Simulation summary

crystal  space group  system  functional  remark  result  expt.
Au2Ag2GaSn7  P1, No. 1  middle pair  rev-vdW-DF2  -  density of states within about 0.4 eV of the Fermi level 0.431 states/eV per atom  -
L12 Ni3Si(311)  -  4.2 Å film  DFT-PBEsol  -  surface energy 2.52 J/m2  -
ordered In0.5Ga0.5Sb(110)  Pmn2_1, No. 31  8.7 Å film  DFT (LDA)  -  ionization potential 4.82 eV  -
AgAlS2  P3m1, No. 156  tungsten dopant on a silver site (WAg), 1 in 9  DD-r²SCANH  -  calculated widest gap near the Fermi level 1.292 eV; calculated gap between filled and empty levels 1.292 eV; net spin moment of the cell 5 μB; largest spin moment on one atom 2.582 μB  undoped AgAlS2 (I-42d): band gap 3.19 eV (single crystal, 300 K, thermoreflectance)
HfO2  Pca21  W substituting for Hf, 1 in 8  TASK  -  net spin moment of the cell 1.997 μB; largest spin moment on one atom 1.654 μB  -
Mg3Y3Au2Ag  P-62m, No. 189  -  SCAN  doubtful: it includes the strain energy of another functional's geometry  formation energy -0.77 eV/atom  -
Ca4RhAg3  R-3m, No. 166  neutral calcium vacancy (VCa) (next to 5 Ag, 6 Ca and 3 Rh), 32-atom cell, from the pure elements  vdW-DF-C09  doubtful: it includes the strain energy of another functional's geometry  formation energy 2.01 eV  -
V6IrGa  Pm-3, No. 200  lithium dopant on a gallium site (Li_Ga), 1 in 4  DFT (r2SCAN)  -  density of states within about 0.4 eV of the Fermi level 0.874 states/eV per atom  -
ordered W0.25Mo0.75Ru(11-20)  P-6m2, No. 187  4.1 Å film  AM05  -  work function 3.63 eV  -
MgZrPd  P31m, No. 157  neutral palladium vacancy (VPd) (6-fold site), 27-atom cell  DFT (r2SCAN)  -  density of states within about 0.4 eV of the Fermi level 0.793 states/eV per atom  -
La2Pd6Zn  P-3m1, No. 164  neutral palladium vacancy (VPd), 27-atom cell, from the pure elements  hybrid DFT (HSE06)  doubtful: it includes the strain energy of another functional's geometry  formation energy 1.65 eV  -
TaW2Mo4  Cm  (010) surface, 7.9 Å film  HSE12s  -  work function 4.03 eV  -